{"compound": "beta-Li2SO4", "space_group": "P21/c", "experiment": "field gradient asymmetry = 0.91 (for S, by solid-state NMR), quadrupole coupling = 0.877 MHz (for S, give or take 0.05, for ³³S, by solid-state NMR)", "method": "r²SCAN", "electric field gradient (EFG) V_zz at sulfur nuclei [×10²¹ V/m²]": -0.59, "(V_xx − V_yy)/V_zz at the S site": 0.55, "modulus of the sulfur nuclear quadrupole coupling e²Qq/h [MHz]": 0.987, "highest pure quadrupole resonance frequency of sulfur [MHz]": 0.518}